Computed values

* tetragonal lead tungstate: DFT (PBE) computed VBM–CBM gap 3.2 eV [experimental value: band gap = 4.7 eV (thermoluminescence and photocurrent)]
* Ba2NbSnO6 (I4/m): MACE-MPA-0 (machine-learned potential) frequency of the lowest Γ-point optical mode (negative values denote imaginary frequencies) 48.48 cm⁻¹
* barium lead zirconium oxide BaPbZr₂O₆ (Pmm2, no. 25): DFT (PBE) computed direct band gap 3.399 eV
* AsSb₃ (Cm, no. 8), -1% biaxial strain parallel to (100): rVV10 computed VBM–CBM gap 0.0 eV
* IrCu intermetallic (P6̄m2, no. 187): DFT (PBEsol) frequency of the lowest Γ-point optical mode (negative values denote imaginary frequencies) 106.2 cm⁻¹
* L12 Pt3Zn (Pm-3m), on the lattice of Pt3Ag: SCAN (remark: doubtful) average band velocity magnitude at EF 4.570 10⁵ m/s
* Mo₃ReS₄Se₄ (Pm, no. 6): PBE+D3(BJ) D(E) averaged from about 0.4 eV below to about 0.4 eV above EF 0.241 states/eV per atom
* yttrium scandium indium nitride YSc₂In₃N₆ (C2/m, no. 12): DFT (PBEsol) (remark: doubtful) CBM effective mass 0.62 m_e
* VSi5C6 (P3m1), spins ferromagnetic: DFT (PBEsol) atomic volume 11 Å³/atom
* MoSeTe (P21/m), -1.6% biaxial strain in the (001) plane: DFT-LDA D(E) averaged from about 0.4 eV below to about 0.4 eV above EF 0.331 states/eV per atom
* Co₃NiGeSi₃ (Pm, no. 6): r2SCAN meta-GGA (remark: doubtful: it includes the strain energy of another functional's geometry) E_f -0.4 eV atom⁻¹
* RuAg₂ intermetallic (Fm3̄m, no. 225): DFT (PBE) atomic volume 20 Å³/atom
* Al₂Ga₃N₃As₂ (R3m, no. 160): rev-vdW-DF2 D(E) averaged from about 0.2 eV below to about 0.2 eV above EF 0.195 states/eV per atom
* CoZnTe2 (P-4m2), +1.5% biaxial strain in the (001) plane: DFT (PBEsol) highest Gamma-point phonon wavenumber of the calculated cell 239.4 cm⁻¹, largest local spin magnetic moment μ_spin 1.641 Bohr magnetons, E_strain 2.063 meV/atom, mean biaxial stress (tension positive) 0.857 GPa
* PbAs₂Se₂Te₂ (R3̄m, no. 166): HSE06 hybrid DFT computed direct band gap 0.552 eV
* Pb₆SeTe₅ (P2/m, no. 10): DFT (PBEsol) atomic volume 33 Å³/atom